Formula, Symmetry, System, observed, Functional, Remark, Volume [Å^3/atom]
Ga2AlInAsBi3, Cm, -, -, DFT (PBEsol), -, 30.7
B2 GaRu, "Pm-3m, no. 221", -, volume = 13.64 Å³/atom (diffraction), DFT (LDA), -, 13.1
WP, "P-6m2, no. 187", -, WP (Pnma): volume = 14.39 Å³/atom (diffraction), DFT (PBE), -, 14.8
GaSe, "I4/mcm, no. 140", "ε_[110] = +2.4%, uniaxial", unstrained GaSe (P63/mmc): volume = 24.24 Å³/atom (diffraction), DFT (r2SCAN), -, 24.1
SnCdAg2, "P3m1, no. 156", -, -, MACE-MPA-0 (machine-learned potential), -, 21.5
YSc3N, "Pm-3m, no. 221", -, -, MACE-MPA-0 (machine-learned potential), -, 19.8
ordered GeSe0.4Te0.6, "R-3m, no. 166", at p = 0.5 GPa, -, DFT (r2SCAN), -, 24.6
Zn3CuNi2, "P4/mmm, no. 123", under biaxial strain of +2% in the (110) plane, -, DFT (PBEsol), -, 12.0
ordered Hf0.5Zr0.5GeO4, "I-4, no. 82", "ε_[001] = -4.5%, uniaxial", -, DFT (PBEsol), -, 10.1
ordered Sn0.5Ge0.25Si0.25, "C2/m, no. 12", -, -, DFT (PBE), -, 28.8
ordered GaSe0.5S0.5, "P-6m2, no. 187", -, -, SevenNet-0+D3(BJ) (machine-learned potential), -, 23.2
Al2GaSb3, "P3m1, no. 156", -, -, SevenNet-0+D3(BJ) (machine-learned potential), -, 29.1
Cu8Ni3Co, "Pm-3m, no. 221", -, -, EAM (force field), -, 14.1
IrNiCu, P3m1, -, -, DFT (PBE), -, 12.8
HfMoC, Pnma, -, -, DFT (PBEsol), -, 13.9
Sr2ZrSnO6, Fm-3m, -, -, rigid-ion Morse (force field), -, 13.9
Ni2GaAl2, P3m1, -, -, DFT (PBE), -, 14.0
fluorite-type NiSi2, -, "ε_[001] = +3.6%, uniaxial", unstrained NiSi2 (Fm-3m): volume = 13.17 Å³/atom (diffraction), DFT (PBEsol), -, 13.1
InCo2Dy6, "Immm, no. 71", -, -, DFT (PBE), -, 25.0
NbRbF3, "Pm-3m, no. 221", at p = 16 GPa, -, PET-MAD-S 1.6 (machine-learned potential), -, 13.7
WSe3, "P6/mmm, no. 191", -, -, DFT (PBE), -, 32.8
zinc blende HgSe, "F-43m, no. 216", -, volume = 27.98 Å³/atom (diffraction), PET-MAD-S 1.6 (machine-learned potential), -, 29.8
AlGaInN3, "Cm, no. 8", "Cm ordering, 57% unlike pairs", -, DFT (PBEsol), -, 12.3
GaIn2P3, "Imm2, no. 44", -, -, DFT (r2SCAN), -, 23.8
ordered Ga0.5Al0.5As0.25P0.75, "Fmm2, no. 42", "ε_[010] = -1%, uniaxial", -, DFT (PBE), -, 21.4
Laves phase Bi2K, -, -, -, DFT (r2SCAN), -, 36.2
GeSc2Se2Te2, "R3m, no. 160", -, -, DFT (LDA), -, 26.4
ordered Ge0.5Si0.5O2, "F-43m, no. 216", -, -, revPBE, -, 19.9
groutite (HMnO2), -, -, volume = 8.72 Å³/atom (diffraction), DFT (PBE), doubtful: the cell's symmetry or starting geometry may have kept it from a lower structure, 8.6
PbPdF4, I4/mcm, -, -, MACE-MPA-0 (machine-learned potential), -, 16.5
stannite SnMnCu2S4, "I-42m, no. 121", under biaxial strain of +0.75% in the (100) plane, -, DFT (PBE), -, 20.8
ordered PbS0.25Se0.25Te0.5, "C2, no. 5", -, -, DFT (LDA), -, 29.2